{"compound": "La2MoN2O2", "space_group": "P-6m2, No. 187", "method": "DFT-PBEsol", "mean atomic volume [Å^3/atom]": 14.8}
{"compound": "Lu2AuAlSe5", "space_group": "P3m1", "system": "at 1 GPa", "method": "rev-vdW-DF2", "volumetric strain [%]": -2.156}
{"compound": "Co3Mn", "space_group": "Pm-3m, No. 221", "method": "PET-OMat-S (machine-learned potential)", "mean atomic volume [Å^3/atom]": 10.3}
{"compound": "NbO8V3", "space_group": "Immm, No. 71", "method": "DFT-PBEsol", "magnetic moment [Bohr magnetons per atom]": 0.33}
{"compound": "GeO6Ti2", "space_group": "C222, No. 21", "method": "DFT-PBE", "remark": "without LO-TO splitting", "ω_max(Γ) [cm-1]": 968}
{"compound": "BeKN", "space_group": "Cmce, No. 64", "method": "DFT-PBEsol", "remark": "without LO-TO splitting", "ω_max(Γ) [cm-1]": 892}
{"compound": "As4Li4NiPd", "space_group": "C2/m, No. 12", "method": "DFT-PBEsol", "density of electronic states g(E) within roughly 0.2 eV on either side of the Fermi level [states/eV per atom]": 0.196}
{"compound": "SSe3Sn2", "space_group": "P-3m1, No. 164", "method": "r2SCAN+D3(BJ)", "mean atomic volume [Å^3/atom]": 24.5}
{"compound": "BBr3Ca3N2", "space_group": "R32, No. 155", "system": "under biaxial strain of +1% in the (0001) plane", "method": "DFT-r2SCAN", "calculated bandgap [eV]": 3.69}
{"compound": "manganese disulfide", "space_group": "Pnma, No. 62", "measured": "MnS2 (pyrite, Pa-3): ordered moment = 5 μB (for Mn)", "method": "DFT-PBEsol", "density of electronic states g(E) within roughly 0.4 eV on either side of the Fermi level [states/eV per atom]": 0.476, "largest local spin magnetic moment μ_spin [Bohr magnetons]": 2.086}
{"compound": "CaGaN", "space_group": "P4/nmm", "system": "+1.6% biaxial strain in the (001) plane", "measured": "unstrained CaGaN (P4/nmm): volume = 16.05 Å³/atom (diffraction)", "method": "DFT (LDA)", "mean atomic volume [Å^3/atom]": 15.5}
{"compound": "RuTi", "space_group": "P4/nmm, No. 129", "system": "in the TiCu lattice", "method": "PET-OMat-S (machine-learned potential)", "remark": "without LO-TO splitting", "ω_max(Γ) [cm-1]": 306}
{"compound": "Pb2NbTiO6", "space_group": "Pmm2", "method": "MACE-MPA-0 (machine-learned potential)", "bulk modulus B0 [GPa]": 76}
{"compound": "Se3TeW2", "space_group": "C2/m, No. 12", "method": "optB88-vdW", "configurational energy relative to the ordered Imm2 structure containing 36% unlike pairs [meV/atom]": 0.351}
{"compound": "chalcopyrite magnesium silicon nitride", "space_group": "I-42d, No. 122", "system": "under biaxial strain of -2.4% in the (001) plane", "method": "DFT-PBEsol", "energy relative to the unstrained structure [meV/atom]": 6.644, "mean in-plane normal stress in the tension-positive convention [GPa]": -4.261}
{"compound": "As2In5P3", "space_group": "R3m, No. 160", "method": "DFT-PBEsol", "enthalpy of formation [eV/atom]": -0.19}
{"compound": "Hf2N4NbTa", "space_group": "Pmm2, No. 25", "method": "r2SCAN+rVV10", "enthalpy of formation [eV/atom]": -1.68}
{"compound": "SnS2", "space_group": "P42/nmc", "measured": "SnS2 (P-3m1): highest zone-centre phonon = 339 cm⁻¹ (single crystal, room-temperature far-infrared reflectivity)", "method": "PET-MAD-S 1.6+D3(BJ) (machine-learned potential)", "remark": "without LO-TO splitting", "ω_max(Γ) [cm-1]": 382}
{"compound": "Ni4TiW", "space_group": "C2/m, No. 12", "system": "under biaxial strain of -1% in the (010) plane", "method": "DFT-PBE", "longest W–X distance (X = first-shell neighbor) [angstrom]": 2.784, "strain perpendicular to the (010) plane [%]": 1.301}
{"compound": "NbSi8TiZr2", "space_group": "Amm2, No. 38", "method": "PET-OMAD-S (machine-learned potential)", "remark": "without LO-TO splitting", "ω_max(Γ) [cm-1]": 450}
{"compound": "Heusler Co2GeMn", "method": "DFT-PBEsol", "bulk modulus B0 [GPa]": 229}
{"compound": "Cu4GaO8Sc3", "space_group": "P-3m1, No. 164", "method": "MACE-MPA-0 (machine-learned potential)", "polycrystalline shear modulus in the Voigt-Reuss-Hill approximation [GPa]": 44.76, "modulus of elasticity (Hill average) [GPa]": 121.1, "elastic tensor component C11 [GPa]": 200.6, "elastic tensor component C12 [GPa]": 79.40, "elastic tensor component C13 [GPa]": 94.93, "elastic tensor component C33 [GPa]": 336.4}
{"compound": "CCrNTi", "space_group": "R3m, No. 160", "system": "-3% biaxial strain in (0001), no Poisson relaxation", "method": "optB88-vdW", "remark": "doubtful", "magnetic moment [Bohr magnetons per atom]": 0.21}
{"compound": "HfN2W", "space_group": "C2/m, No. 12", "method": "DFT-r2SCAN", "remark": "doubtful: it includes the strain energy of another functional's geometry", "enthalpy of formation [eV/atom]": -0.96}